LiGaTe2 in Pna21 by r²SCAN => mean atomic volume 30.2 Å³ per atom
Ti2MnCo3 in R-3m by r²SCAN => mean atomic volume 12.9 Å³ per atom
ScHf3Co2 in Fd-3m by BEEF-vdW => mean atomic volume 18.1 Å³ per atom
Na2Pd6Si in Fm-3m by r²SCAN => mean atomic volume 16.7 Å³ per atom
Ba2Ge2C3 in C2/m by PBEsol => mean atomic volume 22.1 Å³ per atom
Cr4AlB5 in Amm2 by r²SCAN => mean atomic volume 8.6 Å³ per atom
Ba32Ga12O in P1 by r²SCAN+rVV10 => mean atomic volume 40.8 Å³ per atom
HfW2O6 in P21/c by r²SCAN => mean atomic volume 11.6 Å³ per atom
CaHfGe2Se6 in R3 by HSE06+D3 => mean atomic volume 24.9 Å³ per atom
Zn4Ga7O4N7HF in Pmn21 by HSE06+D3 => mean atomic volume 11.1 Å³ per atom
NdCuCl4 in I41/a by r²SCAN+rVV10 => mean atomic volume 23.0 Å³ per atom
Co2Mn4O11 in P-1 by r²SCAN => mean atomic volume 9.0 Å³ per atom
Ni2AuHg2ZnGa in I4mm by r²SCAN => mean atomic volume 15.6 Å³ per atom
Zr25O30SeS19 in I4 by HSE06 => mean atomic volume 13.1 Å³ per atom
ordered Mg0.75Hg0.25Te in P-43m by HSEsol => mean atomic volume 33.3 Å³ per atom
LaDyGe in I4/mmm by r²SCAN => mean atomic volume 28.4 Å³ per atom
zinc molybdate in I-4 by r²SCAN+U => mean atomic volume 25.0 Å³ per atom; vs measured: ZnMoO4 (P-1): volume = 14.27 Å³/atom (diffraction)
Rb2NaGdH6 in Fm-3m by r²SCAN+rVV10 => mean atomic volume 18.4 Å³ per atom
Fe2PN3 in Cmc21 by r²SCAN => mean atomic volume 10.4 Å³ per atom
TiCl3F in I41/a by r²SCAN => mean atomic volume 25.0 Å³ per atom
Sc5Al3 in P63/mcm by PBEsol => mean atomic volume 21.3 Å³ per atom
Ni3Pt7B in Cmcm by r²SCAN => mean atomic volume 13.7 Å³ per atom
strontium ferrate(IV) in R3m by r²SCAN+U => mean atomic volume 12.1 Å³ per atom
TmBiS3 in P213 by r²SCAN+rVV10 => mean atomic volume 25.7 Å³ per atom
(CO2)(TeF6)2 in C2/m by r²SCAN+rVV10 => mean atomic volume 13.9 Å³ per atom
Nb2N3 in Pnma by r²SCAN => mean atomic volume 10.0 Å³ per atom
SnTa2O6 in P-1 by r²SCAN => mean atomic volume 15.2 Å³ per atom; vs measured: SnTa2O6 (Cc): volume = 12.85 Å³/atom (diffraction)
PbCd7Cl12F6 in P312 by HSE06+D3 => mean atomic volume 21.3 Å³ per atom
Zn23Be2S24 in P1 by r²SCAN => mean atomic volume 19.1 Å³ per atom
Gd2O5 in C2/m by r²SCAN+rVV10 => mean atomic volume 14.3 Å³ per atom
LiMgCl3 in R3c by r²SCAN+rVV10 => mean atomic volume 19.4 Å³ per atom
MgNiTi4O10 in Pmma by HSE06 => mean atomic volume 11.2 Å³ per atom